Relaxed structures from a DFT study of Pd on Y's site in YOF (R-3m)

They can include metastable forms and reference structures, such as a clean host or a free molecule. Learned potentials proposed many of the starting structures, and made any amorphous part.

A periodic cell (F44O44PdY43, charge +2, atomic moments summing to 0.9 μB), relaxed in r2SCAN:
132
Lattice="-1.8981 -1.0959 12.5995 -11.3886 2.1917 -6.2998 3.7962 -10.9587 -6.2998" pbc="T T T"
O -7.481 -8.825 -10.217
O -7.58 -4.3 -8.656
O -5.924 -7.652 -8.54
Pd -7.464 -8.835 -8.27
Y -3.727 -8.808 -8.002
Y -5.725 -5.383 -7.994
F -3.867 -6.623 -7.093
F -1.88 -9.866 -6.99
F -9.452 -3.269 -7.002
F -7.591 -6.249 -6.906
F -7.598 -8.751 -6.049
F -1.919 -5.516 -5.651
F -3.765 -8.764 -5.636
F 0.044 -8.798 -5.619
F -9.571 -5.432 -5.592
F -5.601 -5.437 -5.606
F -7.626 -2.141 -5.585
F -9.518 1.12 -5.622
Y -5.678 -9.855 -4.636
Y 1.91 -9.86 -4.646
Y -7.575 -6.558 -4.63
Y -3.782 -6.572 -4.584
Y 0.013 -6.591 -4.563
Y -5.673 -3.279 -4.558
Y -7.586 0.003 -4.561
Y -1.869 -9.867 -4.549
Y -9.478 -3.293 -4.543
O -5.714 -7.683 -4.084
O -1.866 -7.687 -4.018
O -7.578 -4.383 -4.03
O -3.773 -4.386 -3.999
O -5.686 -1.089 -4.011
O 1.916 -7.758 -3.946
O -9.545 -1.066 -3.937
O 2.294 -10.083 -2.253
O -5.684 -9.852 -2.344
O -1.889 -9.889 -2.285
O -7.566 -6.575 -2.317
O -3.777 -6.597 -2.33
O 0.034 -6.572 -2.285
O -9.45 -3.3 -2.273
O -5.668 -3.291 -2.289
O -1.873 -3.285 -2.302
O -7.543 -0.023 -2.305
O -3.766 -0.001 -2.299
O -11.517 0.199 -2.235
Y -9.452 -7.677 -1.79
Y -5.675 -7.671 -1.786
Y -1.869 -7.683 -1.752
Y 0.006 -4.386 -1.765
Y -1.873 -1.097 -1.777
Y 1.967 -7.579 -1.69
Y -7.557 -4.409 -1.742
Y -3.769 -4.396 -1.742
Y -9.408 -1.127 -1.696
Y -5.644 -1.109 -1.739
F 0.185 -8.865 -0.869
F -9.429 1.072 -0.818
F -7.568 -8.762 -0.704
F -3.783 -8.761 -0.694
F -9.478 -5.525 -0.686
F -5.657 -5.488 -0.691
F -1.891 -5.492 -0.692
F -7.552 -2.185 -0.679
F -3.741 -2.185 -0.676
F 0.015 -2.199 -0.69
F -1.807 -7.714 0.637
F -0.057 -10.892 0.705
F -9.465 -7.747 0.704
F -5.683 -7.677 0.664
F -7.588 -4.417 0.682
F -3.761 -4.369 0.708
F 0.024 -4.396 0.67
F -9.472 -1.085 0.651
F -5.615 -1.072 0.712
F -1.816 -1.068 0.715
Y -7.519 -8.72 1.645
Y 0.004 -2.268 1.649
Y -3.774 -8.772 1.728
Y 0.019 -8.77 1.732
Y -9.467 -5.464 1.716
Y -5.672 -5.472 1.726
Y -1.884 -5.499 1.74
Y -11.385 -2.185 1.706
Y -7.576 -2.184 1.722
Y -3.782 -2.205 1.729
O 1.958 -9.882 2.228
O -11.379 0.05 2.212
O -1.902 -9.854 2.294
O -5.736 -9.824 2.349
O -7.568 -6.605 2.319
O -3.778 -6.595 2.274
O 0.001 -6.559 2.318
O -9.479 -3.262 2.253
O -5.695 -3.291 2.265
O -1.844 -3.296 2.33
O -7.58 0.014 2.258
O -3.693 0.043 2.375
O -3.778 -8.782 4.009
O 0.038 -8.782 3.976
O -5.694 -5.467 4.006
O -1.916 -5.497 4.025
O -11.393 -2.159 3.961
O -7.592 -2.167 3.993
O -3.845 -2.233 3.958
Y -1.873 -9.863 4.547
Y -9.492 -3.227 4.539
Y -11.376 0.024 4.509
Y -7.602 0.02 4.546
Y -3.8 -6.595 4.56
Y 0.009 -6.584 4.562
Y -5.723 -3.294 4.554
Y -1.989 -3.317 4.615
Y -3.829 -0.091 4.62
F 0.017 -4.316 5.52
F 0.032 -10.962 5.613
F -1.868 -7.696 5.613
F -7.633 -4.354 5.61
F -3.815 -4.381 5.615
F -9.507 -1.065 5.606
F -5.684 -1.104 5.615
F -2.167 -1.254 5.697
F 0.024 -6.59 6.984
F -1.879 -3.377 6.997
F -5.707 -3.295 6.976
F -7.622 0.013 6.998
Y -3.792 -4.395 8.028
Y -5.693 -1.094 8.032
Y -1.9 -1.099 7.965
O -1.891 -5.514 8.572
O -3.785 -2.191 8.557
O -1.884 -1.097 10.281

A periodic cell (F22O22PdY21, charge -1), relaxed in r2SCAN with forces of up to 0.10 eV/Å left:
66
Lattice="7.5924 -6.5752 0 -7.5924 -2.1917 6.2998 -1.8981 -7.6711 -6.2998" pbc="T T T"
F -0.018 -8.753 -5.61
Y 3.771 -13.125 -4.591
Y -1.887 -9.914 -4.598
Y 1.93 -9.855 -4.564
O 3.822 -10.954 -4.032
O 0.034 -10.941 -4.007
O -1.908 -7.688 -4.021
O 1.943 -7.699 -4.038
O 0.011 -13.135 -2.278
O -1.865 -9.962 -2.314
O -5.698 -9.872 -2.279
O 1.95 -9.875 -2.31
O 5.697 -9.834 -2.318
O -3.839 -6.5 -2.308
O 0.198 -6.475 -2.346
Pd -2.672 -8.127 -2.249
Y -3.813 -11.006 -1.753
Y 0.054 -10.913 -1.714
Y 3.856 -10.942 -1.716
Y -5.728 -7.666 -1.726
Y 1.873 -7.668 -1.725
Y 5.699 -7.666 -1.738
Y -0.017 -4.424 -1.731
F -5.701 -12.056 -0.682
F -1.906 -12.081 -0.69
F 1.901 -12.054 -0.676
F -7.582 -8.755 -0.689
F 3.824 -8.768 -0.662
F -0.015 -2.177 -0.67
F -3.803 -8.762 -0.633
F 0.164 -8.845 -0.621
F 1.945 -5.448 -0.635
F -1.889 -5.292 -0.608
F -1.888 -14.292 0.692
F -3.776 -10.956 0.651
F -0.011 -10.986 0.691
F -5.688 -7.666 0.697
F 5.691 -7.66 0.689
F 1.944 -7.631 0.714
F -3.846 -4.372 0.709
F 0.059 -4.369 0.71
F 3.822 -4.379 0.693
F -1.897 -7.662 0.836
Y -1.889 -12.045 1.723
Y -3.764 -8.751 1.748
Y 3.798 -8.764 1.747
Y -0.021 -8.736 1.691
Y -5.711 -5.465 1.75
Y -1.901 -5.516 1.687
Y 1.909 -5.463 1.749
Y -7.554 -8.758 1.807
O -1.889 -9.873 2.3
O 1.883 -9.842 2.297
O -3.823 -6.553 2.309
O 0.028 -6.551 2.307
O 3.794 -6.567 2.307
O -7.607 -6.549 2.269
O -1.903 -3.31 2.272
O -3.783 -8.759 4.017
O -0.009 -8.75 4.015
O -5.707 -5.461 4.021
O -1.907 -5.495 4.005
Y -3.818 -6.573 4.562
Y 0.006 -6.569 4.565
Y -5.718 -3.277 4.564
F -1.903 -7.657 5.621

A periodic cell (F22O22PdY21, charge +3), relaxed in HSE06 with forces of up to 0.32 eV/Å left:
66
Lattice="7.5924 -6.5752 0 -7.5924 -2.1917 6.2998 -1.8981 -7.6711 -6.2998" pbc="T T T"
F -0.09 -8.726 -5.535
Y 3.617 -13.04 -4.84
Y -1.934 -9.919 -4.646
Y 1.834 -9.813 -4.515
O -2.021 -7.585 -4.225
O -0.074 -10.973 -3.981
O 1.87 -7.622 -3.956
O 1.966 -14.138 -3.883
O 3.714 -11.023 -3.923
O -2.722 -7.194 -3.044
O 5.7 -9.865 -2.276
O -1.691 -9.527 -2.338
O -0.192 -6.875 -2.314
O -0.018 -13.135 -2.218
O -5.728 -9.865 -2.246
O 1.867 -9.826 -2.234
Y 5.704 -7.652 -1.756
Y -3.865 -10.948 -1.68
Y 0.03 -10.947 -1.719
Y 3.816 -10.786 -1.677
Y -5.837 -7.756 -1.671
Y 1.924 -7.672 -1.694
Y -0.054 -4.391 -1.716
Pd -1.699 -7.784 -1.585
F 2.302 -12.265 -0.979
F -2.042 -5.768 -0.86
F -1.939 -11.863 -0.764
F -3.592 -8.554 -0.839
F 1.755 -5.536 -0.76
F -7.624 -8.766 -0.655
F 3.777 -8.751 -0.703
F -0.028 -2.204 -0.669
F -5.748 -12.012 -0.64
F -0.101 -8.711 -0.504
F -1.962 -14.135 0.631
F 0.137 -11.127 0.599
F -0.139 -4.409 0.648
F 3.673 -4.372 0.636
F -3.847 -10.912 0.723
F -5.688 -7.692 0.664
F 5.62 -7.658 0.663
F -3.726 -4.328 0.703
F 1.966 -7.631 0.759
F -1.904 -7.644 0.976
Y -7.537 -8.744 1.671
Y -1.9 -12.072 1.756
Y -3.758 -8.745 1.778
Y -0.001 -8.723 1.813
Y 3.807 -8.743 1.802
Y -5.701 -5.472 1.802
Y -1.934 -5.492 1.8
Y 1.865 -5.48 1.799
O -1.856 -9.927 2.299
O 1.903 -9.86 2.325
O -3.857 -6.545 2.332
O -7.599 -6.663 2.359
O 0.011 -6.523 2.353
O -1.844 -3.228 2.404
O -3.795 -8.767 4.008
O -5.772 -5.479 4.029
O -1.963 -5.439 4.039
O -0.016 -8.732 4.052
Y -3.869 -6.556 4.54
Y -0.046 -6.523 4.567
Y -5.742 -3.305 4.57
F -1.956 -7.634 5.56

A periodic cell (F22O22PdY21, charge +2, net moment 1 μB), relaxed in HSE06 with forces of up to 0.17 eV/Å left:
66
Lattice="7.5924 -6.5752 0 -7.5924 -2.1917 6.2998 -1.8981 -7.6711 -6.2998" pbc="T T T"
F -0.072 -8.763 -5.556
Y 3.714 -13.124 -4.639
Y -1.887 -9.882 -4.604
Y 1.882 -9.867 -4.521
O 1.863 -7.635 -3.972
O 1.949 -14.188 -3.924
O 3.788 -11.066 -3.947
O -0.057 -10.926 -3.879
O -1.941 -7.591 -3.921
O 5.696 -9.777 -2.358
O -0.012 -13.189 -2.257
O 1.99 -9.876 -2.323
O -1.804 -9.448 -2.227
O -0.199 -6.892 -2.219
O -3.63 -6.736 -2.19
Pd -1.924 -7.603 -2.003
Y 5.701 -7.616 -1.795
Y -3.921 -10.987 -1.676
Y 0.126 -10.973 -1.66
Y 3.871 -10.913 -1.706
Y -5.733 -7.751 -1.688
Y 1.963 -7.745 -1.685
Y -0.019 -4.304 -1.69
F -1.925 -11.856 -0.869
F 1.761 -5.54 -0.857
F 2.006 -12.075 -0.787
F -5.734 -12.015 -0.664
F -7.576 -8.807 -0.66
F 3.827 -8.785 -0.675
F -1.853 -5.217 -0.653
F -0.012 -2.199 -0.691
F -4.068 -8.972 -0.588
F 0.361 -9.001 -0.52
F -1.89 -7.67 0.129
F -1.882 -14.193 0.63
F 0.006 -11.211 0.717
F -5.764 -7.605 0.705
F 2.019 -7.556 0.746
F 5.741 -7.645 0.703
F 3.679 -4.382 0.677
F 0.086 -4.329 0.734
F -3.803 -11.096 0.788
F -3.8 -4.348 0.763
Y -1.895 -12.071 1.747
Y -7.546 -8.756 1.673
Y -3.803 -8.785 1.699
Y 0.008 -8.744 1.693
Y -1.908 -5.446 1.721
Y 3.796 -8.748 1.755
Y -5.685 -5.493 1.765
Y 1.879 -5.47 1.809
O -1.878 -9.801 2.207
O -3.753 -6.62 2.244
O 1.858 -9.853 2.259
O -0.06 -6.572 2.254
O -7.596 -6.706 2.427
O -1.81 -3.244 2.385
O -3.789 -8.792 3.998
O -0.012 -8.728 4.004
O -5.69 -5.459 3.987
O -1.959 -5.478 4.009
O -3.865 -2.22 3.953
Y -3.826 -6.604 4.519
Y -0.047 -6.55 4.53
Y -5.735 -3.279 4.517
F -1.939 -7.641 5.641

A periodic cell (F22O22PdY21, charge +1, net moment 2 μB), relaxed in HSE06 with forces of up to 0.20 eV/Å left:
66
Lattice="7.5924 -6.5752 0 -7.5924 -2.1917 6.2998 -1.8981 -7.6711 -6.2998" pbc="T T T"
F -0.077 -8.753 -5.568
Y 3.753 -13.135 -4.595
Y -1.89 -9.907 -4.575
Y 1.897 -9.867 -4.535
O 3.793 -11.037 -3.966
O 1.865 -7.64 -3.982
O 1.946 -14.203 -3.942
O -0.018 -10.937 -3.922
O -1.906 -7.661 -3.884
O 5.689 -9.787 -2.364
O -0.012 -13.177 -2.282
O 1.967 -9.866 -2.32
O -1.895 -9.693 -2.237
O -3.634 -6.672 -2.224
O -0.147 -6.684 -2.237
Pd -1.899 -7.671 -1.957
Y 5.696 -7.63 -1.785
Y -3.861 -10.959 -1.706
Y 0.071 -10.954 -1.69
Y 3.862 -10.925 -1.713
Y -5.704 -7.731 -1.701
Y 1.92 -7.715 -1.707
Y -0.034 -4.345 -1.71
F 1.969 -12.073 -0.781
F -1.916 -11.993 -0.761
F 1.83 -5.502 -0.785
F -5.725 -12.021 -0.666
F -7.57 -8.789 -0.672
F 3.829 -8.77 -0.672
F -0.016 -2.212 -0.693
F -4.058 -8.936 -0.592
F 0.27 -8.931 -0.582
F -1.876 -5.165 -0.604
F -1.898 -7.658 0.207
F -1.887 -14.272 0.68
F 0.008 -11.116 0.708
F -5.757 -7.605 0.715
F 1.99 -7.586 0.732
F 5.754 -7.637 0.713
F -3.848 -4.359 0.747
F 0.091 -4.352 0.741
F 3.729 -4.384 0.689
F -3.799 -11.059 0.766
Y -1.896 -12.054 1.734
Y -3.807 -8.777 1.696
Y 0.006 -8.758 1.687
Y 3.791 -8.764 1.749
Y -7.559 -8.746 1.712
Y -1.91 -5.461 1.706
Y -5.692 -5.481 1.757
Y 1.89 -5.476 1.78
O -1.888 -9.796 2.22
O 1.859 -9.847 2.274
O -3.757 -6.612 2.253
O -0.051 -6.588 2.255
O -1.856 -3.273 2.329
O -7.601 -6.64 2.371
O -3.802 -8.782 3.996
O -0.01 -8.744 4.006
O -5.689 -5.473 3.986
O -1.931 -5.47 4.004
O -3.843 -2.217 3.955
Y -3.807 -6.587 4.529
Y -0.034 -6.563 4.532
Y -5.723 -3.286 4.532
F -1.929 -7.648 5.634

A periodic cell (F22O22PdY21, net moment 1 μB), relaxed in HSE06:
66
Lattice="7.5924 -6.5752 0 -7.5924 -2.1917 6.2998 -1.8981 -7.6711 -6.2998" pbc="T T T"
F -0.018 -8.778 -5.62
Y -1.899 -9.921 -4.638
Y 3.75 -13.127 -4.508
Y 1.903 -9.855 -4.538
O 0 -10.957 -3.968
O 3.799 -10.928 -4.02
O -1.871 -7.677 -3.997
O 1.896 -7.657 -4.006
O -3.966 -6.481 -2.361
O 0.021 -13.161 -2.282
O 1.912 -9.854 -2.268
O -1.872 -9.828 -2.333
O 5.701 -9.84 -2.317
O -0.015 -6.625 -2.337
Pd -1.292 -8.025 -2.162
Y 0.076 -11.024 -1.716
Y 3.831 -11.013 -1.73
Y -3.849 -10.946 -1.724
Y -5.634 -7.684 -1.749
Y 1.99 -7.687 -1.737
Y 5.69 -7.652 -1.749
Y -0.051 -4.363 -1.726
F -5.698 -12.039 -0.684
F -1.892 -12.021 -0.735
F -7.588 -8.782 -0.689
F 3.826 -8.735 -0.678
F 1.87 -5.514 -0.737
F -0.021 -2.204 -0.697
F 1.871 -12.032 -0.636
F -3.927 -8.862 -0.642
F -0.052 -8.758 -0.637
F -1.876 -5.311 -0.62
F -1.891 -14.265 0.686
F -3.788 -10.991 0.701
F -0.024 -10.963 0.699
F 1.875 -7.685 0.663
F -5.719 -7.641 0.696
F 5.747 -7.649 0.704
F -3.831 -4.363 0.721
F 0.068 -4.368 0.697
F 3.761 -4.376 0.702
F -1.913 -7.648 0.85
Y -7.542 -8.735 1.645
Y -1.909 -12.044 1.745
Y 3.785 -8.781 1.735
Y -3.765 -8.739 1.691
Y -1.918 -5.504 1.72
Y -0.041 -8.737 1.752
Y -5.712 -5.46 1.765
Y 1.905 -5.494 1.756
O -1.905 -9.87 2.304
O 1.865 -9.85 2.3
O -7.597 -6.606 2.318
O -3.838 -6.553 2.315
O 3.772 -6.616 2.261
O 0.014 -6.546 2.318
O -1.866 -3.281 2.3
O -3.788 -8.761 3.991
O -0.017 -8.748 4.016
O -5.726 -5.467 4.027
O -1.918 -5.467 4.008
O -3.814 -2.226 3.971
Y -5.709 -3.278 4.539
Y -3.809 -6.565 4.555
Y -0.018 -6.558 4.557
F -1.925 -7.65 5.61

A periodic cell (F22O22PdY21, charge -1), relaxed in HSE06:
66
Lattice="7.5924 -6.5752 0 -7.5924 -2.1917 6.2998 -1.8981 -7.6711 -6.2998" pbc="T T T"
F -0.004 -8.784 -5.616
Y -1.903 -9.916 -4.586
Y 3.772 -13.14 -4.482
Y 1.906 -9.858 -4.54
O 0.023 -10.974 -3.993
O 3.806 -10.926 -4.015
O -1.864 -7.69 -4.015
O 1.918 -7.664 -4.027
O -4.007 -6.46 -2.351
O 0.008 -13.163 -2.284
O -1.924 -9.952 -2.325
O 1.909 -9.851 -2.277
O 5.687 -9.829 -2.31
Pd -1.116 -8.128 -2.252
O 0.059 -6.516 -2.326
Y 1.949 -7.66 -1.761
Y 0.033 -11.003 -1.742
Y 3.813 -11 -1.728
Y -3.83 -10.929 -1.737
Y -5.652 -7.679 -1.74
Y 5.677 -7.653 -1.737
Y -0.061 -4.38 -1.725
F -1.888 -12.076 -0.691
F -5.706 -12.048 -0.68
F -7.6 -8.781 -0.678
F 3.81 -8.726 -0.674
F 1.914 -5.485 -0.686
F -0.027 -2.187 -0.682
F 1.836 -12.025 -0.627
F -3.969 -8.856 -0.621
F -0.016 -8.77 -0.642
F -1.904 -5.278 -0.598
F -1.9 -14.277 0.704
F -3.779 -10.995 0.688
F -0.042 -10.933 0.7
F 1.864 -7.681 0.67
F 5.724 -7.651 0.71
F -5.738 -7.626 0.711
F -3.873 -4.359 0.713
F 0.061 -4.37 0.707
F 3.802 -4.38 0.708
F -1.913 -7.647 0.863
Y -1.916 -12.038 1.746
Y 3.771 -8.78 1.735
Y -7.555 -8.735 1.705
Y -3.776 -8.733 1.69
Y -1.922 -5.495 1.716
Y -0.049 -8.736 1.752
Y -5.731 -5.455 1.762
Y 1.909 -5.493 1.752
O -1.918 -9.86 2.312
O 1.85 -9.847 2.308
O -7.616 -6.562 2.298
O 3.767 -6.62 2.266
O -3.843 -6.542 2.313
O 0.009 -6.547 2.321
O -1.913 -3.291 2.27
O -3.795 -8.747 3.992
O -0.025 -8.748 4.016
O -5.728 -5.466 4.029
O -1.917 -5.47 4.008
O -3.829 -2.223 3.975
Y -3.811 -6.56 4.56
Y -0.019 -6.556 4.567
Y -5.717 -3.279 4.554
F -1.918 -7.656 5.608

A periodic cell (F22O22PdY21, charge -2, net moment 1 μB), relaxed in HSE06 with forces of up to 0.12 eV/Å left:
66
Lattice="7.5924 -6.5752 0 -7.5924 -2.1917 6.2998 -1.8981 -7.6711 -6.2998" pbc="T T T"
F 0.076 -8.823 -5.636
Y -1.872 -9.886 -4.551
Y 3.816 -13.16 -4.533
Y 1.948 -9.871 -4.55
O -1.858 -7.679 -4.245
O 0.066 -10.965 -4.001
O 3.843 -10.969 -3.997
O 1.951 -7.703 -4.022
O 0.023 -13.155 -2.268
O -1.852 -10.068 -2.326
O -5.717 -9.894 -2.308
O 1.948 -9.874 -2.313
O 5.701 -9.83 -2.296
O -3.937 -6.466 -2.29
O 0.215 -6.467 -2.342
Pd -2.589 -8.091 -2.232
Y -3.786 -10.975 -1.757
Y 3.84 -10.958 -1.715
Y 0.046 -10.932 -1.719
Y -5.683 -7.688 -1.726
Y 1.869 -7.677 -1.73
Y 5.7 -7.671 -1.726
Y -0.018 -4.429 -1.719
F -5.657 -12.076 -0.704
F -1.891 -12.088 -0.68
F -7.581 -8.786 -0.686
F 3.794 -8.783 -0.668
F -0.007 -2.171 -0.665
F 1.872 -12.023 -0.63
F 0.177 -8.862 -0.604
F 1.96 -5.442 -0.616
F -1.886 -5.281 -0.587
F -3.988 -8.887 -0.522
F -1.872 -14.209 0.677
F -3.753 -11.03 0.702
F -0.034 -10.984 0.726
F 5.644 -7.698 0.679
F -5.74 -7.622 0.735
F 1.935 -7.637 0.723
F -3.853 -4.382 0.74
F 0.068 -4.366 0.732
F 3.856 -4.383 0.708
F -1.908 -7.664 0.86
Y -0.027 -8.743 1.709
Y -1.899 -5.508 1.714
Y -1.891 -12.054 1.752
Y -7.561 -8.763 1.807
Y -3.775 -8.756 1.76
Y 3.798 -8.771 1.754
Y -5.723 -5.47 1.773
Y 1.928 -5.472 1.77
O -1.9 -9.863 2.321
O 1.867 -9.853 2.306
O -3.825 -6.561 2.331
O 0.034 -6.556 2.315
O 3.795 -6.587 2.308
O -7.612 -6.543 2.315
O -1.911 -3.315 2.278
O -3.783 -8.76 4.035
O -0.007 -8.754 4.012
O -5.7 -5.468 4.035
O -1.89 -5.504 4.003
Y -3.801 -6.574 4.572
Y 0.015 -6.566 4.575
Y -5.71 -3.283 4.57
F -1.88 -7.669 5.633

A periodic cell (F22O22PdY21, charge -3), relaxed in HSE06 with forces of up to 0.16 eV/Å left:
66
Lattice="7.5924 -6.5752 0 -7.5924 -2.1917 6.2998 -1.8981 -7.6711 -6.2998" pbc="T T T"
F 0.175 -8.916 -5.69
Y 1.975 -9.887 -4.55
O -1.77 -7.631 -4.591
Y 3.872 -13.228 -4.488
Y -1.872 -9.81 -4.541
O 0.077 -10.963 -3.987
O 3.868 -11.022 -3.963
O 1.954 -7.701 -4.006
O 0.033 -13.161 -2.262
O -1.834 -10.017 -2.343
O 1.958 -9.869 -2.324
O 5.696 -9.82 -2.276
O 0.205 -6.468 -2.345
Pd -2.723 -8.162 -2.218
O -3.933 -6.492 -2.244
Y -3.785 -10.9 -1.773
Y 3.834 -10.978 -1.707
Y 0.042 -10.932 -1.729
Y -5.642 -7.75 -1.727
Y 1.861 -7.676 -1.735
Y 5.707 -7.661 -1.71
Y -0.01 -4.43 -1.703
F -5.57 -12.085 -0.72
F -1.892 -12.019 -0.736
F -7.552 -8.797 -0.683
F 3.77 -8.797 -0.68
F -0.013 -2.164 -0.675
F 1.871 -11.969 -0.626
F 0.19 -8.869 -0.597
F 1.958 -5.436 -0.62
F -1.873 -5.275 -0.579
F -4.444 -9.166 -0.321
F -1.818 -14.076 0.627
F -0.058 -10.992 0.733
F 5.6 -7.718 0.653
F 1.935 -7.629 0.714
F 3.862 -4.384 0.711
F 0.083 -4.348 0.735
F -3.694 -11.106 0.792
F -1.934 -7.675 0.849
F -5.776 -7.517 0.759
F -3.845 -4.388 0.752
Y 3.799 -8.77 1.742
Y -0.029 -8.735 1.711
Y -1.885 -5.493 1.724
Y -1.882 -12.058 1.781
Y -3.776 -8.755 1.778
Y -7.537 -8.734 1.779
Y -5.723 -5.457 1.785
Y 1.944 -5.46 1.779
O 1.835 -9.854 2.284
O -1.895 -9.845 2.342
O -3.816 -6.558 2.344
O 0.041 -6.555 2.3
O 3.787 -6.589 2.299
O -1.907 -3.319 2.263
O -7.602 -6.518 2.36
O -3.875 -2.263 3.925
O -0.005 -8.737 4.014
O -1.867 -5.505 3.989
O -3.78 -8.755 4.052
O -5.678 -5.456 4.053
Y -3.775 -6.556 4.582
Y 0.025 -6.546 4.582
Y -5.717 -3.277 4.575
F -1.863 -7.654 5.646

A periodic cell (F22O22PdY21, charge +4, net moment 1 μB), relaxed in HSE06 with forces of up to 0.21 eV/Å left:
66
Lattice="7.5924 -6.5752 0 -7.5924 -2.1917 6.2998 -1.8981 -7.6711 -6.2998" pbc="T T T"
F -0.192 -8.678 -5.44
Y 3.51 -12.975 -4.913
Y 1.826 -9.797 -4.498
O -2.195 -7.451 -4.054
O -0.063 -11.01 -3.981
O 1.89 -7.613 -3.97
O 1.98 -14.139 -3.896
O 3.69 -11.04 -3.916
O -2.76 -7.16 -2.94
O -1.613 -9.496 -2.4
O -0.188 -6.891 -2.362
O -5.717 -9.863 -2.253
O 5.696 -9.874 -2.29
O -0.014 -13.166 -2.224
O 1.866 -9.812 -2.218
Y 5.71 -7.66 -1.763
Y -3.887 -10.977 -1.662
Y 0.056 -10.994 -1.72
Y 3.815 -10.767 -1.658
Y -5.832 -7.76 -1.68
Y 1.957 -7.661 -1.699
Y -0.049 -4.382 -1.74
Pd -1.634 -7.81 -1.553
F 2.277 -12.25 -0.985
F -2.028 -5.764 -0.86
F -1.927 -11.877 -0.774
F -3.55 -8.603 -0.845
F 1.735 -5.546 -0.801
F -7.606 -8.779 -0.653
F 3.823 -8.725 -0.678
F -0.015 -2.235 -0.678
F -5.79 -11.973 -0.608
F -0.149 -8.654 -0.5
F 0.14 -11.081 0.592
F -5.662 -7.7 0.641
F -0.129 -4.433 0.645
F 3.608 -4.353 0.594
F -1.971 -14.216 0.663
F -3.835 -10.946 0.731
F 1.966 -7.636 0.745
F 5.736 -7.614 0.713
F -3.724 -4.321 0.701
F -1.903 -7.645 1.006
Y -7.447 -8.714 1.623
Y -0.018 -2.361 1.61
Y -1.905 -12.075 1.751
Y -3.731 -8.758 1.767
Y 0.005 -8.733 1.827
Y 3.825 -8.749 1.801
Y -1.946 -5.503 1.804
Y 1.85 -5.514 1.798
Y -5.693 -5.445 1.784
O -1.841 -9.938 2.3
O 1.918 -9.845 2.327
O -7.588 -6.657 2.331
O -3.87 -6.55 2.314
O 0 -6.53 2.365
O -1.833 -3.24 2.414
O -3.785 -8.771 3.994
O -5.776 -5.468 4.008
O -1.986 -5.446 4.049
O -0.014 -8.735 4.06
Y -3.891 -6.559 4.51
Y -0.055 -6.529 4.569
Y -5.737 -3.302 4.558
F -1.984 -7.633 5.53

A periodic cell (F22O22PdY21, charge +4, net moment 1 μB), relaxed in DD-RSH-CAM with forces of up to 0.30 eV/Å left:
66
Lattice="7.5924 -6.5752 0 -7.5924 -2.1917 6.2998 -1.8981 -7.6711 -6.2998" pbc="T T T"
F -0.192 -8.678 -5.427
Y 3.509 -12.979 -4.904
Y 1.827 -9.796 -4.494
O -2.189 -7.445 -4.061
O -0.059 -11.019 -3.983
O 1.899 -7.611 -3.973
O 1.976 -14.142 -3.895
O 3.686 -11.04 -3.915
O -2.732 -7.17 -2.958
O -1.571 -9.471 -2.415
O -0.184 -6.92 -2.365
O -5.728 -9.866 -2.254
O 5.694 -9.864 -2.29
O -0.019 -13.175 -2.222
O 1.865 -9.809 -2.215
Y 5.709 -7.654 -1.759
Y -3.905 -10.986 -1.654
Y 0.061 -11.004 -1.725
Y 3.818 -10.764 -1.655
Y -5.84 -7.766 -1.678
Y 1.966 -7.661 -1.702
Y -0.054 -4.37 -1.732
Pd -1.607 -7.82 -1.567
F 2.283 -12.255 -1.019
F -3.532 -8.616 -0.866
F -2.016 -5.761 -0.885
F -1.933 -11.862 -0.798
F 1.724 -5.549 -0.821
F 3.819 -8.726 -0.683
F -0.016 -2.232 -0.671
F -5.795 -11.972 -0.603
F -7.603 -8.782 -0.642
F -0.187 -8.633 -0.487
F 0.143 -11.1 0.582
F -5.665 -7.699 0.636
F -0.13 -4.426 0.647
F 3.616 -4.367 0.594
F -1.979 -14.2 0.657
F -3.831 -10.95 0.731
F 1.965 -7.633 0.744
F 5.732 -7.617 0.715
F -3.725 -4.319 0.701
F -1.912 -7.636 1.023
Y -7.432 -8.716 1.624
Y -0.013 -2.37 1.609
Y -1.907 -12.075 1.756
Y -3.727 -8.755 1.768
Y 3.823 -8.75 1.803
Y -0.003 -8.721 1.83
Y -1.951 -5.503 1.809
Y 1.851 -5.519 1.803
Y -5.698 -5.443 1.797
O -1.838 -9.936 2.303
O 1.909 -9.842 2.33
O -7.588 -6.664 2.342
O -3.878 -6.547 2.322
O -0.004 -6.525 2.37
O -1.829 -3.238 2.424
O -3.781 -8.77 3.994
O -5.779 -5.462 4.015
O -1.995 -5.451 4.05
O -0.018 -8.729 4.061
Y -3.895 -6.564 4.516
Y -0.062 -6.528 4.574
Y -5.744 -3.298 4.558
F -1.986 -7.632 5.543
